Computed values

Task: estimate the PET-MAD-S 1.6+D3(BJ) (machine-learned potential) result for alumina (Al2O3) (space group R3m) (+1.2% uniaxial strain along [0001]).
Answer: atomic volume 9.1 Å³/atom
When unstrained Al2O3 (R-3c) is measured, the volume is 8.49 Å³/atom (diffraction).

Q: What does PBEsol give for Ag1 Al1 Cu1 Ni1 (space group F-43m)?
A: The atomic volume is 13.1 Å³/atom.

Q: What does PBEsol give for silicon nitride (Si3N4) (space group Fd-3m) (on the lattice of Ge3N4) (remark: without LO-TO splitting)?
A: The ω_max(Γ) is 726 1/cm.
Experiment gives unstrained Si3N4 (P63/m) a highest zone-centre phonon of 1047 cm⁻¹ (Raman).

Task: estimate the PET-OMAD-S (machine-learned potential) result for C1 Ge1 Pb1 Sn1 (space group R3m).
Answer: elastic modulus C11 111.2 GPa, elastic modulus C12 43.84 GPa, elastic modulus C13 46.07 GPa, elastic modulus C33 75.07 GPa and elastic modulus C44 -2.21 GPa

Q: What does HSE06@PBE give for t-zirconia (-1% biaxial strain in the (001) plane)?
A: The calculated Eg^dir is 6.220 eV.
When ZrO2 (tetragonal, P42/nmc) is measured, the smallest direct gap is 5.87 eV (film, nanostructure, 5 nm layers in Al2O3 nanolaminate, Al2O3 absorption subtracted, optical transmission and reflection).

Task: estimate the r2SCAN+rVV10 result for Ni3 Zn1 (space group Pm-3m) (remark: doubtful).
Answer: Fermi-surface average of vF 3.268 10⁵ m/s

Q: What does PBE give for Ba2 Br5 Cs1 (space group I4/mcm)?
A: The theoretical density is 4.126 g/cm³, the mean nearest-neighbour (NN) spacing is 3.328 Å, the unit cell dimension a is 9.095 Å, the cell length c is 15.70 Å and the mean Ba-site bond distance (CN = 8) is 3.366 Å.
Experiment gives Ba2 Br5 Cs1 (P21/c) a density of 4.48 g/cm³ (single crystal, Eu-doped).

Task: estimate the PBE result for Fe4Co3Ni (space group Pmm2) (-1% biaxial strain in the (010) plane).
Answer: electronic DOS in a window of about ±0.2 eV centered on the Fermi energy 0.976 states/eV per atom, electron spin polarization in an energy window around EF -54.75 % and largest local magnetic moment (spin contribution) 2.546 μB

Task: estimate the PBE result for Ba2 La1 Nb1 O6 (space group C2/m) (-1.2% biaxial strain in the (001) plane) (remark: doubtful).
Answer: hole conductivity effective mass (directional harmonic mean) 3.106 m_0

Task: estimate the GW (G0W0 from PBE) result for Al1 Ga3 N4 (space group P-43m).
Answer: calculated Eg^dir 3.657 eV
In the lab, Al1 Ga3 N4 (alloy, P63mc) shows a band gap of 3.95 eV (film, 106 nm, 300 K, spectroscopic ellipsometry).

Task: estimate the MACE-MPA-0 (machine-learned potential) result for SC16 aluminum arsenide.
Answer: isotropic shear modulus μ (Hill approximation) 34.56 GPa, E_Hill 87.52 GPa, elastic modulus C11 103.9 GPa, elastic modulus C12 41.65 GPa and elastic modulus C44 37.04 GPa
In the lab, AlAs (F-43m) shows a shear modulus of 42.4 GPa and a Young's modulus of 116 GPa.

Task: estimate the MACE-MPA-0+D3(BJ) (machine-learned potential) result for Br1 I1 Ni1 (space group R3m) (-1.5% biaxial strain in the (0001) plane).
Answer: atomic volume 25.2 Å³/atom

Task: estimate the PET-OMat-S (machine-learned potential) result for zinc-blende BP (space group F-43m) (-1.5% uniaxial strain along [111]).
Answer: atomic volume 11.6 Å³/atom
As measured, unstrained BP (F-43m) has a volume of 11.77 Å³/atom (diffraction).

Task: estimate the PBE result for Ba1 Hf4 O12 Pb1 Sr2 (space group I4/mmm) (+0.5% biaxial strain in the (001) plane) (remark: doubtful).
Answer: hole conductivity effective mass (directional harmonic mean) 1.437 m_0

Q: What does MACE-MPA-0 (machine-learned potential) give for Hf1 N2 Ti1 (space group Pmmn) (remark: without LO-TO splitting)?
A: The ω_max(Γ) is 600 1/cm.

Task: estimate the HSE06 result for Hf1 S4 Ti1 (space group P-3m1) (+1% biaxial strain in the (0001) plane).
Answer: calculated Eg^dir 1.020 eV